Calculated properties

When mullite-type Bi2Ga4O9 is calculated with G0W0 with the Bethe-Salpeter equation (from r2SCAN), the theoretical optical bandgap at the G0W0/BSE level is 4.52 eV, the lowest direct exciton energy (G0W0+BSE) is 4.55 eV and the theoretical E_b of the optical-gap exciton is 0.42 eV. Experimentally, it has a band gap of 2.75 eV (powder).

When Mg5Zr3 in P4/mmm, tetragonal is calculated with r2SCAN meta-GGA, the bulk modulus is 56 GPa.

When Ba2Ca2P3 in C2/m, monoclinic is calculated with r2SCAN+rVV10, the G-modulus is 24 GPa and the elastic modulus (E) is 59 GPa.

When luzonite-type InGa3P4 is calculated with HSE06 hybrid DFT, the theoretical min. direct gap is 2.05 eV.

We ran r2SCAN meta-GGA on Ti35Re in P-6m2, hexagonal and found that its volume per atom is 17.2 Å^3/atom.

We ran r2SCAN meta-GGA on Fe3ZnB2 in C2/m, monoclinic and found that its volume per atom is 9.6 Å^3/atom.

When tetradymite (Bi2Te2S) (scheme: MBD-FI, parts: layers) is calculated with HSE06+MBD-FI (on r2SCAN+rVV10's structures), the interlayer binding energy (HSE06+MBD-FI) is 14.0 meV/Å².

We ran r2SCAN+rVV10 on a (211)-oriented Ga3Tc(NO2)4(NO3)16 surface in I-4, tetragonal (remark: perhaps lowered by a distortion) and found that its specific surface energy is 0.23 J m⁻².